DFT (r2SCAN) run on Sn2ZnNiO6 (R3) finished: net magnetic moment μ = 0.00 μB/atom
DFT (PBEsol) run on Ni3PtFe2Mn2 (Amm2), [100] axis strained uniaxially by +1% finished: net magnetic moment μ = 1.76 μB/atom
SCAN run on NiAs-type CrSb, spins antiparallel between neighbouring (0001) planes finished: net magnetic moment μ = 0.00 μB/atom
DFT (r2SCAN) run on Zr2MoHfTe8, free-standing 2D crystal finished: net magnetic moment μ = 0.22 μB/atom
DFT (PBE) run on Al4Ni4CoMn (P4mm), +3% equibiaxial strain in (001), other strain components zero finished: net magnetic moment μ = 0.47 μB/atom
optB86b-vdW run on Nb4VN5 (I4/mmm) finished: net magnetic moment μ = 0.10 μB/atom
WC run on Mn2PtCu (F-43m) (remark: not the ground state) finished: net magnetic moment μ = 1.81 μB/atom
PBE+U run on Ni3Ca2O5 (Immm) finished: net magnetic moment μ = 0.51 μB/atom
hybrid DFT (HSE06) run on CrZrRuN3 (I4mm), keeping the HfZrCrN3 lattice finished: net magnetic moment μ = 0.56 μB/atom
WC run on Ti2ZnNiO6 (R3), -3% [1-100] uniaxial strain, lateral dimensions fixed finished: net magnetic moment μ = 0.20 μB/atom
DFT (r2SCAN) run on AlInMnNi (P4/mmm), +1% biaxial strain in the (001) plane finished: net magnetic moment μ = 0.80 μB/atom
DFT (r2SCAN) run on NbTa2VSe8 (Pmmm) finished: net magnetic moment μ = 0.18 μB/atom
DFT (PBE) run on double perovskite ReZnBa2O6 finished: net magnetic moment μ = 0.10 μB/atom; vs measured: net moment 0.024 μB/atom (roughly, the net moment of a canted ferromagnet, at 2 K, by SQUID magnetometry, on a polycrystal)
DFT (PBE) run on ZnMnTe2 (Cm), +0.75% biaxial strain parallel to (010) finished: net magnetic moment μ = 0.00 μB/atom
LAK run on FeBiSc2O6 (Cm) finished: net magnetic moment μ = 0.50 μB/atom
DFT (PBE) run on MnS (P6_3/mmc), sheared by +1.12% between the [1-100] and [0001] axes finished: net magnetic moment μ = 0.00 μB/atom